zinc-blende gallium nitride / PBEsol+D3 / average volume per atom: 11.4 Å³/atom [experimental value: GaN (P63mc): volume 11.52 Å³/atom (diffraction)]
molybdenum diphosphide (MoP2) (C2/m, No. 12), -2% uniaxial deformation along [010] / GGA-PBEsol / average volume per atom: 14.1 Å³/atom
Ge4Ni2PdPt (Pm, No. 6) / PET-OMat-S (machine-learned potential) / shear modulus (VRH average): 42.73 GPa / polycrystalline Young's modulus (Hill): 115.0 GPa
GeSi2O6 (C222), +3% biaxial strain in the (001) plane / GGA-PBEsol (remark: doubtful) / d_max from O to its first coordination shell: 1.738 Å
thallium(I) carbonate (Tl2CO3) (C2/m, No. 12), biaxially strained by +3% in the (010) plane / r²SCAN / d_max from C to its first coordination shell: 1.305 Å / strain component in the direction normal to (010): -2.230 %
AsIn2Sb (P3m1, No. 156) / PET-MAD-S 1.6 (machine-learned potential) / lowest optical phonon frequency at Γ (imaginary shown as negative): 37.28 cm-1
Cl2HMgNa (P2/m, No. 10) / GGA-PBEsol / average volume per atom: 17.9 Å³/atom
MnIn2O4 (Fd-3m), +1.5% biaxial strain in the (001) plane / AM05+U / magnetic moment per atom: 0.00 μB/atom
CrP8Ta (C2, No. 5), biaxially strained by +1% in the (001) plane / GGA-PBEsol / theoretical bandgap: 0.00 eV
Al2GaIn3N6 (Cm, No. 8), biaxially strained by -2.4% in the (001) plane / r²SCAN / hole effective mass (harmonic mean over directions): 0.470 m_0
Al2NiRu (P4/mmm, No. 123), biaxially strained by +1.6% in the (001) plane / GGA-PBEsol / density of states N(E) averaged over approximately E_F ± 0.2 eV: 0.347 states/eV per atom / average band velocity magnitude at E_F: 5.309 10⁵ m/s / energy difference ΔE with respect to the unstrained lattice: 6.628 meV atom⁻¹ / direction-averaged in-plane stress σ_ip (positive for tension): 5.242 GPa
Al5GaN8Y2 (P4/mmm, No. 123), lattice parameters set to Y2Sc5GaN8 values / GGA-PBEsol (remark: without LO-TO splitting) / top zone-centre optical mode: 620 cm-1
AgNaSe (P4/nmm, No. 129), biaxially strained by +1.5% in the (001) plane / PBE+D3(BJ) (remark: doubtful: the gap is so narrow that the bands may be crossed or inverted) / theoretical lowest direct band-gap energy E_dir: 0.092 eV
CdO2Pb (P4/nmm, No. 129) / rev-vdW-DF2 / average volume per atom: 17.3 Å³/atom
Al2As4BGa (P-42m, No. 111) / GGA-PBEsol / length of lattice vector a: 5.444 Å / c-axis lattice parameter: 5.484 Å / mass density: 4.436 g/cm^3 / mean nearest-neighbour (NN) spacing: 2.259 Å / shortest B–neighbor distance in the first coordination shell: 2.149 Å / d_max from B to its first coordination shell: 2.149 Å
HfPtSi (Pnma, No. 62), +1.5% (001) biaxial strain, out-of-plane dimension fixed / PET-OMat-S+D3(BJ) (machine-learned potential) / energy difference ΔE with respect to the unstrained lattice: 9.928 meV atom⁻¹ / direction-averaged in-plane stress σ_ip (positive for tension): 6.477 GPa
orthorhombic palladium monogermanide / revTPSS / density of states N(E) averaged over approximately E_F ± 0.2 eV: 0.287 states/eV per atom
Al2C2Sc2Si (R3m, No. 160) / SevenNet-0 (machine-learned potential) / average volume per atom: 16.1 Å³/atom
Cd7HgS8 (Cm, No. 8) / DFT-LDA (remark: doubtful: it includes the strain energy of another functional's geometry) / formation enthalpy: -0.63 eV per atom
WGeO4 (Pnna) / r²SCAN (remark: doubtful) / hole effective mass (harmonic mean over directions): 3.513 m_0
rutile tin dioxide, under uniaxial strain of -3% in the [001] direction, other dimensions fixed / GGA-PBEsol / mean nearest-neighbour (NN) spacing: 2.043 Å / shortest Sn–neighbor distance in the first coordination shell: 2.043 Å / d_max from Sn to its first coordination shell: 2.057 Å
AgCuBr2 (P3m1), +0.5% biaxial strain in the (0001) plane / GFN1-xTB (tight binding) / average volume per atom: 27.8 Å³/atom
platinum (Pt) / GGA-PBEsol / average volume per atom: 15.0 Å³/atom [experimental value: volume 15.08 Å³/atom (diffraction)]
Ta5NbN6 (Cm), +3% uniaxial strain along [100] / PET-MAD-S 1.6 (machine-learned potential) / average volume per atom: 11.6 Å³/atom